Q: What does PET-OMAD-S (machine-learned potential) give for monoclinic IrCu$_{2}$Al$_{6}$ in No. 10 (at 8 GPa)?
A: The volume per atom is 15.2 Å³/atom.

Task: estimate the PET-OMat-S (machine-learned potential) result for low quartz (SiO$_{2}$) (at 3 GPa).
Answer: volume per atom 12.4 Å³/atom
In experiments on SiO2 (P3221) at ambient pressure, the volume is 12.55 Å³/atom (diffraction).

Q: What does MACE-MPA-0+D3(BJ) (machine-learned potential) give for trigonal ordered GaSe$_{0.625}$S$_{0.375}$ in No. 156 (-1.5% biaxial strain in the (0001) plane)?
A: The volume per atom is 23.2 Å³/atom.

Task: estimate the r2SCAN meta-GGA result for zinc-blende AlN.
Answer: volume per atom 10.4 Å³/atom
Experimentally, AlN (P63mc) has a volume of 10.43 Å³/atom (diffraction).

Q: What does DFT (PBEsol) give for monoclinic MgCo$_{3}$O$_{4}$ in No. 10?
A: The volume per atom is 8.9 Å³/atom.

Task: estimate the DFT (PBEsol) result for TlGaBi2 in P4/mmm.
Answer: volume per atom 27.8 Å³/atom

Task: estimate the r2SCAN+rVV10 result for cubic CoNi in No. 221.
Answer: volume per atom 10.8 Å³/atom

Q: What does DFT-LDA give for trigonal TiMo$_{3}$Al$_{2}$C$_{2}$ in No. 156?
A: The volume per atom is 12.9 Å³/atom.

Task: estimate the PET-MAD-S 1.6 (machine-learned potential) result for monoclinic ordered Hf$_{0.75}$Ti$_{0.25}$Se$_{2}$ in No. 12.
Answer: volume per atom 24.4 Å³/atom

Task: estimate the vdW-DF result for rhombohedral Ru$_{2}$Pt in No. 155.
Answer: volume per atom 15.0 Å³/atom

Task: estimate the SevenNet-0 (machine-learned potential) result for tetragonal Mg$_{2}$Cu$_{3}$O$_{5}$ in No. 119.
Answer: volume per atom 11.8 Å³/atom

Task: estimate the PW91 result for GeSi3 in P3m1 (+2.4% biaxial strain in the (0001) plane).
Answer: volume per atom 22.1 Å³/atom

Q: What does Stillinger-Weber (force field) give for Zn2STe in P3m1?
A: The volume per atom is 24.1 Å³/atom.

Q: What does PET-OMat-S (machine-learned potential) give for fcc Ta?
A: The volume per atom is 18.9 Å³/atom.
In experiments on Ta (P-421m), the volume is 18.34 Å³/atom (diffraction).

Q: What does PBE+U give for rhombohedral NaSr$_{3}$VO$_{6}$ in No. 167?
A: The volume per atom is 14.1 Å³/atom.

Q: What does DFT (PBEsol) give for TaNbSiGe in Pmm2 (at 6 GPa)?
A: The volume per atom is 15.6 Å³/atom.

Q: What does MACE-MPA-0 (machine-learned potential) give for monoclinic Li$_{2}$CeYSe$_{4}$ in No. 12?
A: The volume per atom is 24.4 Å³/atom.

Task: estimate the PET-OMat-S (machine-learned potential) result for wurtzite BeO in No. 186.
Answer: volume per atom 7.1 Å³/atom
In the lab, it shows a volume of 6.90 Å³/atom (diffraction).

Task: estimate the PET-MAD-S 1.6 (machine-learned potential) result for rhombohedral PtAu in No. 166.
Answer: volume per atom 16.3 Å³/atom

Task: estimate the DFT (PBE) result for Ga3AlN4 in P-43m.
Answer: volume per atom 11.6 Å³/atom

Task: estimate the DFT (PBE) result for trigonal Mn$_{6}$O in No. 162 (+1.5% uniaxial strain along [0001]).
Answer: volume per atom 10.2 Å³/atom

Q: What does MACE-MPA-0 (machine-learned potential) give for orthorhombic Fe$_{3}$Co$_{6}$InAl$_{2}$ in No. 71 (-1.2% biaxial strain in the (001) plane)?
A: The volume per atom is 12.0 Å³/atom.

Task: estimate the DFT (PBEsol) result for rhombohedral Sc$_{2}$Fe$_{17}$C$_{3}$ in No. 166.
Answer: volume per atom 11.1 Å³/atom

Task: estimate the r2SCAN meta-GGA result for cubic BaHg in No. 221.
Answer: volume per atom 35.9 Å³/atom